Calculated properties

[DFT (PBEsol)] Na2Ba2H3F3 in No. 115: volume = 15 Å³ per atom
[DFT (LDA)] Hg2Sn in No. 225: volume = 26 Å³ per atom
[DFT (PBEsol)] trirutile cobalt(II) tantalate, ferromagnetic configuration: volume = 11 Å³ per atom; vs measured: CoTa2O6 (P42/mnm): volume = 11.43 Å³/atom (diffraction)
[PET-OMAD-S (machine-learned potential)] Zr3NbC4 in No. 166: volume = 12 Å³ per atom
[DFT (PBEsol)] TiWRu2 in No. 123, +3% (001) biaxial strain: volume = 15 Å³ per atom
[DFT (PBEsol)] Sn4SiGe3 in No. 8, +3% (001) biaxial strain: volume = 29 Å³ per atom
[DFT (PBE)] TaW2N3 in No. 164, P = 9 GPa: volume = 10 Å³ per atom
[GFN1-xTB (tight binding)] InB5P6 in No. 38: volume = 18 Å³ per atom
[GFN1-xTB (tight binding)] Sn3SiGe4 in No. 156: volume = 27 Å³ per atom
[DFT (PBE)] beta-disodium disulfide in No. 194: volume = 23 Å³ per atom; vs measured: NaS (R-3m): volume = 26.23 Å³/atom (diffraction)
[SevenNet-0 (machine-learned potential)] IrCo5 in No. 38: volume = 11 Å³ per atom
[DFT (PBEsol)] Ta3NbO10 in No. 38, -1.6% (001) biaxial strain: volume = 17 Å³ per atom
[DFT (r2SCAN)] ScCu2GaO4 in No. 164, P = 12 GPa: volume = 11 Å³ per atom
[DFT (PBEsol)] cubic lead(II) titanate, optimized from Pm-3m input geometry: volume = 12 Å³ per atom; vs measured: PbTiO3 (P4mm): volume = 12.66 Å³/atom (90 K, diffraction)
[PET-OMat-S (machine-learned potential)] Mg3Zn2S3Se2 in No. 8: volume = 23 Å³ per atom
[DFT (PBEsol)] Pb4SSe3 in No. 47: volume = 28 Å³ per atom